Simulation summary

crystal	symmetry	system	theory	result	experiment
hexagonal magnesium diboride	-	-	vdW-DF3-opt2	average volume per atom 9.5 A^3/atom	volume = 9.68 Å³/atom (diffraction)
calcium iridate (CaIrO$_3$)	Cmcm, No. 63	-	PET-OMat, Reuss's bound at 300 K, on a structure that the potential relaxed and DFT didn't	K$_0$ 151 GPa	bulk modulus = 180.2 GPa (powder, in situ x-ray diffraction under pressure)
Ni2Si	Pnma	-	vdW-DF-cx	length of lattice vector a 4.946 Å; unit-cell edge length b 3.711 Å; cell length c 7.017 Å	a = 5.007 Å (powder XRD at room temperature, on the paper's own axes)
hexagonal close-packed thulium	-	-	revPBE+D3	average volume per atom 29.2 A^3/atom	volume = 30.10 Å³/atom (diffraction)
half-Heusler titanium cobalt antimonide	F-43m, No. 216	-	HSE06, corrected for spin-orbit coupling	calculated band gap 1.43 eV	-
skutterudite iridium triarsenide	-	-	rev-vdW-DF2	calculated band gap 0.00 eV	-
Na2W2O7	Cmce	-	PBE	high-frequency dielectric constant 3.17	-
alpha-TiAu	-	-	PBE+D3	formation enthalpy -0.45 eV/atom	-
rock-salt MnO	Fm-3m	-	r²SCAN+U	calculated minimum direct band gap 2.70 eV	-
lanthanum copper oxysulfide (LaCuOS)	P4/nmm, No. 129	-	r²SCAN	formation enthalpy -2.25 eV/atom	-
NbBr5	P-1	on the r2SCAN+rVV10 structure	HLE17	calculated band gap 1.58 eV	NbBr5 (phase not stated): band gap = 2.0 eV
cubic double perovskite strontium aluminum niobate	-	-	LDA	average volume per atom 11.4 A^3/atom	-
A15 Mo3Si	Pm-3n	-	AM05	elastic stiffness coefficient c$_{33}$ 514 GPa; elastic stiffness coefficient c$_{44}$ 124 GPa; elastic stiffness coefficient c$_{66}$ 124 GPa	C44 = 130 GPa (single crystal, nanoindentation)
double perovskite cesium sodium iron chloride	-	-	HSEsol	formation enthalpy -1.77 eV/atom	-
cubic barium stannate	-	on the r2SCAN structure	r²SCAN with independent particles and HSE06's gap, at long wavelengths	n 2.00; birefringence Δn 0.000	refractive index = 1.92 (single crystal, at 1800 nm, melt-grown)
Cs3Sb2Br9	P-3m1	-	rVV10	average volume per atom 37.2 A^3/atom	volume = 37.80 Å³/atom (diffraction)
tantalum(V) nitride (Ta$_3$N$_5$)	Cmcm, No. 63	-	HSE06+D3	average volume per atom 12.5 A^3/atom	volume = 12.73 Å³/atom (diffraction)
Mn2Al3Si3O11(OH)3	P21/m	-	vdW-DF2	K$_0$ 122 GPa	-
zircon-type lutetium orthovanadate	-	-	vdW-DF-cx	length of lattice vector a 7.022 Å; cell length c 6.203 Å	a = 7.024, c = 6.232 Å (zircon type)
lithium thioindate (LiInS$_2$)	Pna2$_1$, No. 33	-	HSEsol	average volume per atom 22.3 A^3/atom	volume = 22.43 Å³/atom (diffraction)
Zr5Sn3	P63/mcm	-	r²SCAN	length of lattice vector a 8.524 Å	a = 8.461, c = 5.777 Å (hexagonal Mn5Si3-type, powder XRD Rietveld refinement)
tungsten ditelluride (WTe$_2$)	Pmn2$_1$, No. 31	-	rVV10	m$_{spin}$(W) 0.00 μ_B	-
potassium tetracyanozincate (K$_2$Zn(CN)$_4$)	Fd-3m, No. 227	-	LDA	average volume per atom 20.4 A^3/atom	volume = 22.41 Å³/atom (diffraction)
Ba2 Cl1 Cs1 S4 Sn1	P2$_1$/c, No. 14	-	SCAN	length of lattice vector a 10.027 Å; unit-cell edge length b 8.885 Å; cell length c 12.645 Å; β 90.90 deg	-